DFT results

Crystal & Symmetry & Case & Theory & Remark & net spin moment [μB/atom] & expt. \\
\hline
B$_4$Mn$_3$O$_{12}$Sc & R32 & - & PBE+U & - & 0.60 & - \\
BiSe$_4$V & P-6m2 & +1.5% (0001) biaxial strain & AM05 & - & 0.15 & - \\
L11 CoPt & R-3m & - & DFT-PBE & - & 1.09 & CoPt (P4/mmm): net moment = 1.2 μB/atom \\
β-Fe$_2$O$_5$P & - & -2% (001) biaxial strain & DFT-PBEsol & - & 0.00 & - \\
CoNb$_2$O$_8$Y & P2/c & - & DFT (r2SCAN) & - & 0.00 & - \\
CuCl2 & Pnnm & -3% biaxial strain in the (010) plane & rev-vdW-DF2 & - & 0.28 & - \\
As$_2$NiV & Pmn2$_1$ & - & DFT-PBE & - & 0.25 & - \\
CrNbS$_4$ & Cmmm & - & DFT-PBEsol & - & 0.41 & - \\
MgMnTe$_2$ & P-4m2 & - & r2SCAN+rVV10 & - & 0.00 & - \\
CrKLaO$_3$ & Imm2 & using the KYCrO$_3$ cell parameters & hybrid DFT (HSE06) & - & 0.67 & - \\
BCoFe & Ima2 & - & DFT (LDA) & - & 0.92 & - \\
Br$_5$Cr$_2$I & - & two-dimensional crystal, isotropic in-plane strain of +1% & DFT-PBE & - & 0.75 & - \\
CaS$_4$Ti$_2$ & Fd-3m & - & DFT-PBEsol & - & 0.25 & - \\
NaTiNBr & R3m & +3% biaxial strain in the (0001) plane & DFT-PBEsol & - & 0.25 & - \\
BaCaRu2O6 & Amm2 & - & DFT-PBE & - & 0.37 & - \\
As$_3$Cu$_4$Mn$_4$P & Amm2 & +2% (001) biaxial strain & AM05 & not the ground state & 1.00 & - \\
CoCu & P-6m2 & - & DFT (r2SCAN) & - & 0.88 & - \\
CdCr$_2$S$_4$ thiospinel & - & ferromagnetic order & DFT (LDA) & - & 0.86 & CdCr2S4 (spinel, Fd-3m): saturation moment per atom = 0.843 μB \\
NbMoO5 & Amm2 & - & DFT-PBE & doubtful & 0.09 & - \\
Se$_8$Ti$_2$VW & Cmm2 & - & DFT-PBEsol & - & 0.07 & - \\
Hf3CrC2N2 & P4mm & +1% biaxial strain in the (001) plane & DFT-PBE & - & 0.36 & - \\
B$_8$FeMg$_3$ & Cmmm & +1% (001) biaxial strain & DFT-PBE & - & 0.13 & - \\
CuMn$_2$Zn & P4/mmm & - & DFT-PBEsol & - & 0.00 & - \\
MnO$_4$TaTl & P4$_3$22 & - & DFT (r2SCAN) & - & 0.00 & - \\
AlCo$_2$Mo & Fm-3m & - & DFT-PBEsol & - & 0.62 & - \\
Y11Co4In9 & Cmmm & - & DFT-PBE & - & 0.00 & - \\
NaO$_5$PV & C2/c & (001)-layered antiferromagnetic order & r2SCAN+rVV10 & - & 0.00 & - \\
Mn$_4$Se$_3$Te & Pmm2 & uniaxial ε_[100] = -3.6%, ε$_⊥$ = 0 & r2SCANh & - & 0.00 & - \\
ErNbO4 & I-4m2 & - & hybrid DFT (HSE06) & - & 0.50 & - \\
SrFePbBi & I4/mmm & - & DFT (LDA) & not the ground state & 0.59 & - \\
RbK2Ni2F7 & I4/mmm & - & PBE+U & - & 0.00 & - \\
F$_5$MnPb & C2/c & - & PBE+U & - & 0.00 & - \\